DFT results

| compound | space group | theory | V/N [Å³ per atom] | lab value |
|---|---|---|---|---|
| CsPuCl₄ | P2₁/c | r2SCAN+U | 35.0 | - |
| Tm₅Si₂Sb₂ | Cmce | r²SCAN | 24.7 | volume 24.52 Å³/atom (diffraction) |
| YFe2Ga3 | Cmcm | r²SCAN | 16.7 | - |
| AgAsOF₄ | P2₁/c | r²SCAN | 13.0 | - |
| Li₅VO₄F | Cc | r2SCAN+U | 9.8 | - |
| LaIrPtGe₂ | P4/nmm | r²SCAN | 19.0 | - |
| Cr3Pt5 | Cmmm | r²SCAN | 14.6 | - |
| NaScPuCl₆ | P3̄1c | r2SCAN+rVV10 | 26.3 | - |
| Na₂MnNpSe₄ | P2/m | r²SCAN | 24.4 | - |
| YScTeS | R3m | r²SCAN | 23.1 | - |
| Ta6Mo5Sn | Immm | r²SCAN | 17.1 | - |
| SrIr₆SiAs₃ | P6̄m2 | r²SCAN | 15.8 | - |
| NbCoGa | P63/mmc | r²SCAN | 14.2 | - |
| IrPt₂Zn₃ | Cmmm | r²SCAN | 13.9 | - |
| CsScP₂Se₃S₄ | C2 | r2SCAN+rVV10 | 27.5 | - |
| SrNpZrO₆ | P3̄1c | r²SCAN | 15.7 | - |